First-principles data

compound  space group  case  measured  method  remark  result
MgCrSi4O10  P4/ncc, No. 130  -  -  HISS  -  highest spin moment of any atom 3.329 Bohr magnetons
Cu2PbSe2Te  Imm2, No. 44  -  -  LDA  doubtful: it includes the strain energy of another functional's geometry  formation energy per atom -0.12 eV per atom
HfTa4N4  I4/m, No. 87  cell parameters taken from HfZr4N4  -  r²SCAN  -  DOS near E_F (about ±0.2 eV) 0.503 states/eV per atom
CaSF  C2/m, No. 12  -  -  HSE  -  incompressibility 47 GPa
CaPtGa6  P4/mmm, No. 123  -  -  PET-OMAD-S (machine-learned potential)  -  mean atomic volume 18.6 Å^3/atom
Co3NiAl2  Cm, No. 8  under biaxial strain of -1.6% in the (100) plane  -  MACE-MPA-0 (machine-learned potential)  -  energy difference ΔE with respect to the unstrained lattice 1.215 meV per atom; average in-plane stress (tensile positive) -1.174 GPa
PdSi2  Fm-3m, No. 225  -  -  LDA  -  mean atomic volume 15.7 Å^3/atom
pyrite-type PtSb2  Pa-3, No. 205  -  -  r²SCAN  -  DOS near E_F (about ±0.4 eV) 0.140 states/eV per atom
MgV2O4  Cmcm, No. 63  ferromagnetically ordered  MgV2O4 (tetragonally distorted spinel, I-4m2): ordered moment 0.47 μB (for V, neutron diffraction)  GGA-PBEsol  -  DOS near E_F (about ±0.4 eV) 0.607 states/eV per atom; spin polarization around the Fermi energy 73.90 %; highest spin moment of any atom 1.252 Bohr magnetons
Rh7Zn  Fm-3m, No. 225  -  -  WC  -  mean atomic volume 13.6 Å^3/atom
Y3PSb2  P-3m1, No. 164  +1.5% biaxial strain parallel to (0001), zero out-of-plane strain  -  MGGAC  -  DOS near E_F (about ±0.2 eV) 0.090 states/eV per atom
Ba2Cr4As4N  Pmmm, No. 47  antiferromagnetic order between adjacent (100) planes  -  HSE  -  calculated bandgap 0.00 eV
Hf4Ru5In  P4/mmm, No. 123  -  -  MACE-MPA-0 (machine-learned potential)  without LO-TO splitting  ω_max(Γ) 218 cm-1
Pb3CdTe4  P-43m, No. 215  cell parameters taken from Pb3ZnTe4  -  PBE0  -  calculated E_g^dir 1.850 eV
C16H8Se3  P212121, No. 19  -  -  SevenNet-l3i5+D3(BJ) (machine-learned potential)  without LO-TO splitting  ω_max(Γ) 3130 cm-1
HfPd6Sn  P4/mmm  -  -  mBEEF  -  DOS near E_F (about ±0.2 eV) 0.176 states/eV per atom
Sr2ZrTiO6  P4/mmm, No. 123  cell parameters taken from Ba2ZrTiO6  -  evGW0@PBEsol  -  calculated bandgap 3.93 eV
FePt3B4  Pmm2, No. 25  -  -  GGA-PBEsol  -  crystal density 14.38 g/cm3; mean distance to the closest neighbouring atom 2.019 angstrom; unit-cell parameter a 3.192 angstrom; lattice constant b 3.279 angstrom; cell parameter along the c axis 7.547 angstrom; avg. NN distance at the Pt site (7 neighbors) 2.347 angstrom
Zr2Pt2Te3Se5  Pm  +0.8% uniaxial strain along [010]  -  rev-vdW-DF2  -  mean atomic volume 25.1 Å^3/atom
GaB4P4Sb  Imm2  -  -  MACE-MPA-0 (machine-learned potential)  -  Hill shear modulus 55.72 GPa; VRH Young's modulus 145.0 GPa; Poisson's ratio (Voigt–Reuss–Hill average) 0.301; empirical Vickers hardness estimate 8.414 GPa; aggregate compressional wave velocity V_P 6.894 km/s; S-wave velocity of the polycrystalline material 3.675 km/s
HfOS  P213, No. 198  uniaxially strained by -3% along [001]  -  HSE06@PBE  -  calculated E_g^dir 4.737 eV
KAlSTe  I212121  on the lattice of AgAlSTe  -  M11  -  calculated E_g^dir 7.622 eV
ordered Sn1.5Ge3.5Pb3  R3m, No. 160  -  -  GGA-PBEsol  -  formation energy per atom 0.22 eV per atom
AgCu3Al3  R3m, No. 160  -  -  SCAN  -  DOS near E_F (about ±0.2 eV) 0.283 states/eV per atom